## cubic zirconium platinum germanide ZrPtGe (space group F-43m)
PBEsol results
a: 6.128 Å
density ρ: 10.36 g/cc
average nearest-neighbor distance ⟨d_NN⟩: 2.654 Å
shortest interatomic distance: 2.654 Å

## palladium, substitutional platinum (Pt_Pd), substituted fraction x = 1/27
PBEsol results
a: 3.878 Å
⟨d⟩ from the doped site to its 12 NNs: 2.742 Å
ΔV_atom/V_atom: 0.089 %

## orthorhombic GeSi7 (space group Pmm2)
PBEsol results
a: 3.861 Å
b-axis lattice constant: 7.721 Å
unit cell dimension c: 5.460 Å

## rhombohedral tungsten molybdenum sulfide WMoS4 (space group R3m), antimony on the sulfur site (Sb_S) (site 4 of 4), substituted fraction x = 1/16
r²SCAN+D3(BJ) results
a: 3.183 Å
unit cell dimension c: 37.71 Å
⟨d⟩ from the doped site to its 3 NNs: 2.761 Å
ΔV_atom/V_atom: 2.822 %

## TiS2 (space group I41/amd), V substituting for Ti, 1 in 8
PBEsol results
a: 6.759 Å
unit cell dimension c: 9.501 Å
⟨d⟩ from the doped site to its 6 NNs: 2.349 Å
ΔV_atom/V_atom: -2.365 %

## trigonal magnesium cadmium telluride MgCdTe2 (space group P3m1)
PBEsol results
a: 4.576 Å
unit cell dimension c: 7.462 Å

## niobium iron antimonide half-Heusler
PBEsol results
a: 5.886 Å
experiment: a = 5.953 Å (polycrystal, X-ray diffraction)

## tetragonal intermetallic MgAl2 (space group I4_1/amd), indium on the aluminum site (In_Al), +1.5% biaxial strain in the (001) plane, 1/16 doping
PBEsol results
a: 5.476 Å
unit cell dimension c: 7.616 Å
⟨d⟩ from the doped site to its 6 NNs: 2.828 Å
ΔV_atom/V_atom: 1.489 %

## tetragonal copper gallium aluminum selenide Cu2GaAlSe4 (space group I-4)
LDA results
a: 5.504 Å
unit cell dimension c: 10.95 Å

## tetragonal hafnium germanide Hf3Ge2 (space group P4/mbm), tin on the germanium site (Sn_Ge), substituted fraction x = 1/12
PBEsol results
a: 7.139 Å
unit cell dimension c: 3.665 Å
⟨d⟩ from the doped site to its 9 NNs: 2.846 Å
ΔV_atom/V_atom: 1.420 %

## L11 PtCu
r²SCAN results
a: 2.717 Å
unit cell dimension c: 12.81 Å
experiment: a = 2.7, c = 12.9 Å (L1_1 (rhombohedral, ordered))

## orthorhombic gallium aluminum arsenide GaAl5As6 (space group Pmm2), carbon on the arsenic site (C_As) (site 1 of 4), substituted fraction x = 1/12
r²SCAN results
a: 3.933 Å
b-axis lattice constant: 11.90 Å
unit cell dimension c: 5.559 Å
⟨d⟩ from the doped site to its 4 NNs: 2.011 Å
ΔV_atom/V_atom: -5.109 %

## tetragonal MgGePb2N4 (space group I-4), silver on the germanium site (Ag_Ge), substituted fraction x = 1/4
PBEsol results
a: 5.031 Å
unit cell dimension c: 9.693 Å
⟨d⟩ from the doped site to its 4 NNs: 2.237 Å
ΔV_atom/V_atom: 0.843 %

## monoclinic indium aluminum selenide InAlSe2 (space group Cm)
PBE+D3(BJ) results
a: 11.37 Å
b-axis lattice constant: 3.941 Å
unit cell dimension c: 13.63 Å
conventional-cell β: 110.3 degrees

## monoclinic Ti2Sn2S7Te (space group Pm)
PBE+D3(BJ) results
a: 6.183 Å
b-axis lattice constant: 3.553 Å
unit cell dimension c: 11.87 Å

## orthorhombic intermetallic ZrAg5Sn2 (space group Pmm2)
r²SCAN results
a: 4.700 Å
b-axis lattice constant: 5.902 Å
unit cell dimension c: 5.674 Å

## monoclinic Pt3SSe5 (space group Cm), antimony on the selenium site (Sb_Se) (site 5 of 5), substituted fraction x = 1/15
r²SCAN+D3(BJ) results
a: 12.14 Å
b-axis lattice constant: 3.719 Å
unit cell dimension c: 8.250 Å
⟨d⟩ from the doped site to its 3 NNs: 2.648 Å
ΔV_atom/V_atom: -1.072 %

## SrLaAlO4 (space group I4mm)
r²SCAN results
a: 3.766 Å
unit cell dimension c: 12.51 Å

## orthorhombic ZrGeTe4 (space group Cmc2_1)
r²SCAN+D3(BJ) results
a: 4.007 Å
b-axis lattice constant: 16.23 Å
unit cell dimension c: 11.06 Å
experiment: a = 3.979, b = 15.93, c = 10.996 Å (150 K, diffraction, on the paper's own axes)

## cubic strontium ruthenium iron oxide Sr2RuFeO6 (space group Fm-3m), cobalt on the iron site (Co_Fe), substituted fraction x = 1/4
PBE results
remark: not the ground state; doubtful
a: 7.893 Å
⟨d⟩ from the doped site to its 6 NNs: 2.005 Å
ΔV_atom/V_atom: 0.369 %

## monoclinic yttrium aluminum oxide YAl3O6 (space group Cm)
PBE results
a: 12.45 Å
b-axis lattice constant: 3.139 Å
unit cell dimension c: 5.920 Å
density ρ: 3.895 g/cc
average nearest-neighbor distance ⟨d_NN⟩: 1.843 Å
Y–neighbour distance averaged over the 6 closest atoms: 2.228 Å

## orthorhombic Zn4SSeTe2 (space group Amm2)
PBE results
a: 4.171 Å
b-axis lattice constant: 8.343 Å
unit cell dimension c: 11.74 Å

## monoclinic Ge2SeTe (space group Cm)
r²SCAN results
a: 13.73 Å
b-axis lattice constant: 4.063 Å
unit cell dimension c: 11.89 Å

## triclinic Hf4SSe7 (space group P1), bismuth on the selenium site (Bi_Se) (site 5 of 7), substituted fraction x = 1/14
PBE+D3(BJ) results
a: 3.689 Å
b-axis lattice constant: 6.389 Å
unit cell dimension c: 12.87 Å
⟨d⟩ from the doped site to its 3 NNs: 3.045 Å
ΔV_atom/V_atom: 1.087 %

## AlB2-type YB2 (space group P6/mmm)
r²SCAN results
a: 3.300 Å
unit cell dimension c: 3.865 Å
experiment: a = 3.304, c = 3.846 Å (AlB2 type)

## O3-NaRhO2, calcium on the sodium site (Ca_Na), 25% Ca doping
PBEsol results
a: 3.191 Å
unit cell dimension c: 14.87 Å
⟨d⟩ from the doped site to its 6 NNs: 2.359 Å
ΔV_atom/V_atom: 1.395 %

## tetragonal nickel monoaluminide (space group P4/mmm), iron on the nickel site (Fe_Ni), -1% biaxial strain in the (001) plane, 1/16 doping
PBE results
a: 2.864 Å
unit cell dimension c: 2.930 Å
⟨d⟩ from the doped site to its 8 NNs: 2.488 Å
ΔV_atom/V_atom: -0.123 %

## monoclinic hafnium zirconium titanium silicide HfZrTi2Si4 (space group Pm), arsenic on the silicon site (As_Si) (site 3 of 4), 25% As doping
PBE results
a: 5.162 Å
b-axis lattice constant: 3.789 Å
unit cell dimension c: 6.790 Å
⟨d⟩ from the doped site to its 9 NNs: 2.708 Å
ΔV_atom/V_atom: 2.067 %

## rhombohedral HfNbCN (space group R3m), tungsten on the niobium site (W_Nb), substituted fraction x = 1/7
r²SCAN results
a: 3.181 Å
unit cell dimension c: 15.68 Å
⟨d⟩ from the doped site to its 6 NNs: 2.231 Å
ΔV_atom/V_atom: -0.566 %

## Pt4S4TeSe3, sheet
PBEsol results
a: 7.290 Å
thickness d from the bottommost to the topmost atom: 2.773 Å

## AgReO4 (space group I41/a)
PBEsol results
a: 5.340 Å
unit cell dimension c: 11.32 Å
density ρ: 7.367 g/cc
average nearest-neighbor distance ⟨d_NN⟩: 1.874 Å
Ag–neighbour distance averaged over the 8 closest atoms: 2.516 Å
experiment: a = 5.35 Å (scheelite type), density = 7.05 g/cm³ (298 K)

## monoclinic Ta2Mo2S5Te3 (space group Cm), chlorine on the sulfur site (Cl_S) (site 3 of 5), substituted fraction x = 1/10
PBE+D3(BJ) results
a: 26.54 Å
b-axis lattice constant: 3.258 Å
unit cell dimension c: 5.800 Å
⟨d⟩ from the doped site to its 3 NNs: 2.522 Å
ΔV_atom/V_atom: 0.680 %